compound, symmetry, system, experimental value, method, remark, result
TaW₂, Fmmm, -, -, rev-vdW-DF2, -, V/N 16.5 Å³ per atom
fcc Ir, -, under an applied pressure of 5 GPa, Ir (Fm-3m) at ambient pressure: volume 14.15 Å³/atom (diffraction), MEAM (force field), -, V/N 14.0 Å³ per atom
B2 NiAl, Pm-3m, at 7.5 GPa, -, DFT-PBEsol, without LO-TO splitting, highest-frequency Γ mode without LO–TO splitting 328 cm-1
Ti2CSn MAX phase, P63/mmc, -1% uniaxial strain along [0001], -, DFT-PBEsol, -, D(E) averaged from about 0.2 eV below to about 0.2 eV above E_F 0.443 states/eV per atom; strain energy per atom 1.150 meV atom⁻¹; applied uniaxial stress (σ > 0 for tension) -2.514 GPa
TiSiO₄, I4̄m2, -, -, rigid-ion Morse (force field), without LO-TO splitting, highest-frequency Γ mode without LO–TO splitting 1057 cm-1
B2 CoAl, Pm3̄m, [001] axis strained uniaxially by +2%, unstrained CoAl (Pm-3m): resistivity 14 μΩ cm (295 K); unstrained CoAl (Pm-3m): resistivity 16.6 μΩ cm, DFT-PBEsol, -, ab-plane electron-phonon resistivity at 300 K 4.590 μΩ-cm; 300 K lattice-scattering resistivity along c 4.273 μΩ-cm; electron-phonon coupling constant λ 0.076; electron MFP at 300 K 55.44 nm
Ba₂MgWS₆, Fm3̄m, -, -, DFT-r2SCAN, -, E_form -1.47 eV per atom
ordered Sr₀.₅Ca₀.₅S, P4/mmm, -, -, DFT-PBE, -, computed VBM–CBM gap 2.47 eV